1. SnSi5 [I-4m2]: GFN1-xTB (tight binding) (remark: without LO-TO splitting) top optical phonon 455 cm-1
2. zinc-blende gallium(III) arsenide [F-43m]: LDA (remark: without LO-TO splitting) top optical phonon 273 cm-1; vs experimental value: highest zone-centre phonon = 269 cm⁻¹ (far-infrared ellipsometry)
3. ordered MgS0.25Se0.75 [Pm-3m], -0.8% uniaxial strain along [110]: optPBE-vdW energy relative to the unstrained cell 0.466 meV/atom, uniaxial stress, positive in tension -0.906 GPa
4. Pd2PtAl [P4/mmm]: LAK volume 15.4 Å³/atom
5. Si2Te [Cmcm], at 4 GPa: HSE06 density of states within about 0.2 eV of the Fermi level 0.066 states/eV per atom
6. Ca2La4Sn2PN [I4/mmm]: HSE06 (remark: without LO-TO splitting) top optical phonon 355 cm-1
7. ordered ScZn2Al0.5Ga1.5 [C222]: PET-OMat-S (machine-learned potential) energy of formation -0.27 eV/atom
8. KAgBr2 [P4/nmm]: DD-r2SCANH computed band gap 4.33 eV